ferroelectric LiNbO3 in R3c, (11-20) surface, 7.8 Å film / DFT (LDA) / IP 7.37 eV
Bi2O2S in I4/mmm, (101) surface, 7.4 Å film / HSE06@PBE / IP 5.56 eV
wurtzite AlN in P6_3mc, (11-20) surface, 7.8 Å film / vdW-DF-C09 / IP 5.77 eV; vs experiment: AlN (P63mc): ionisation energy 9.5 eV (air-exposed epitaxial film, unchanged after sputter and anneal, synchrotron ARUPS)
CdMnS2 in R3m, (11-20) surface, 8.2 Å film / hybrid DFT (HSE06) (remark: not the ground state) / IP 5.86 eV
orthorhombic tridymite (SiO2) in C222_1, (110) surface, 4.4 Å film / revPBE+D3(BJ) / IP 8.27 eV; vs experiment: SiO2 (amorphous): ionisation energy 9.4 eV
beta-H2NiO2, nanosheet, 3 layers / hybrid DFT (HSE06) / IP 4.28 eV
Cs2PtCl3I3 in R3m, (11-20) surface, 12.1 Å film / DFT (PBEsol) / IP 5.74 eV
In3GaTe2Se2 in Cm, nanosheet, 2 layers / r2SCAN+D4 (remark: doubtful) / IP 5.54 eV
Pb3Sn2Se2Te3 in Imm2, (010) surface, 9.4 Å film / DFT (LDA) / IP 4.38 eV
GaS in R-3m, nanosheet, 2 layers / PBE+D3(BJ) / IP 5.95 eV; vs experiment: GaS (P63/mmc): ionisation energy 6.5 eV (ultraviolet photoemission in ultrahigh vacuum)
Zn2STe in R3m, (11-20) surface, 8.1 Å film / HSE06@PBE / IP 6.00 eV
wurtzite SnC in P6_3mc, (11-20) surface, 5.3 Å film, hydrogen-capped / PBE+D3(BJ) / IP 4.94 eV
As4Se3S3, nanosheet / DFT (PBE) (remark: doubtful) / IP 5.32 eV
rock-salt SrO in Fm-3m, (110) surface, 9.0 Å film / DFT (PBEsol) / IP 3.07 eV
In2GaP3 in Imm2, (100) surface, 6.0 Å film / HSE06@PBE / IP 5.64 eV
RbPbI3 in Pnma, (010) surface, 7.1 Å film / DFT (PBEsol) / IP 6.21 eV